Compound & Space group & System & Method & Remark & Result & expt. \\
\hline
rock salt aluminum nitride & - & biaxially strained by +2% in the (111) plane & GW (G0W0@PBE) & - & calculated band gap 5.40 eV & unstrained AlN (phase not stated): band gap 6.2 eV (extrapolated to 0 K, Varshni fit) \\
Sc3AlO6 & R-3 & - & DFT-PBEsol & - & conduction-band effective mass 2.47 m0 & - \\
tetragonal NdCr₄Al₈ & #139 & - & DFT-PBE & - & volume per atom 15.8 Å³ per atom & - \\
In5PAs4 & Cm & - & SevenNet-l3i5 (machine-learned potential) & without LO-TO splitting & highest Γ-point phonon frequency 303 cm^-1 & - \\
orthorhombic Ag₅PS₄Cl₂ & #38 & uniaxial strain ε = +2% along [001] & DFT-r2SCAN & - & calculated direct gap E_g,dir 2.125 eV & - \\
monoclinic Sc₅GaN₆ & #12 & - & DFT-PBEsol & doubtful & average high-frequency dielectric constant 10.96; polarization-averaged long-wavelength refractive index 3.311 & - \\
cubic Li₂AgSn & #216 & - & DFT (LDA) & - & volume per atom 16.3 Å³ per atom & volume 17.58 Å³/atom (diffraction) \\
cubic aluminum antimonide & - & biaxially strained by +1.5% in the (001) plane & DFT (LDA) & - & minimum optical phonon frequency ω_min at the Γ point (imaginary modes negative) 309.1 cm^-1; average high-frequency dielectric constant 12.07 & unstrained AlSb (cubic, F-43m): electronic permittivity 9.88 \\
NbMo₂ReS₈ & - & two-dimensional structure, in-plane ε_xx = ε_yy = +1% & PET-OMAD-S (machine-learned potential) & - & strain energy 2.638 meV atom⁻¹; average in-plane stress (tensile positive) 1.439 N/m & - \\
ZrTiO4 & P2/c & +2% biaxial strain in the (010) plane & BLYP & doubtful & m_h* (harmonic average over directions) 1.780 m0 & - \\
hexagonal MoPb₂ & #180 & - & DFT-PBE & - & E_f 0.72 eV per atom & - \\
rhombohedral tungsten disulfide & - & biaxially strained by -3.6% in the (0001) plane & vdW-DF-C09 & - & m_h* (harmonic average over directions) 0.812 m0; strain energy 45.96 meV atom⁻¹; average in-plane stress (σ_xx + σ_yy)/2 (tensile > 0) -12.40 GPa & WS2 (single layer, P63/mmc): hole mass 0.39 m_e (monolayer, film, 300 K, parabolic fit of ARPES bands) \\
tetragonal W₃MoO₁₂ & #123 & - & DFT (LDA) & doubtful: it includes the strain energy of another functional's geometry & E_f -2.41 eV per atom & - \\
hexagonal MnCo & #187 & - & LDA (VWN) & - & DOS within ~0.2 eV of E_F 1.302 states/eV per atom; Fermi velocity averaged over the Fermi surface 3.193 10⁵ m/s & - \\
hexagonal In₃Al & #187 & - & LDA (VWN) & - & DOS within ~0.2 eV of E_F 0.464 states/eV per atom & - \\
AlB5N5As & Cm & - & PET-OMat-S+D3(BJ) (machine-learned potential) & - & E_f -0.92 eV per atom & - \\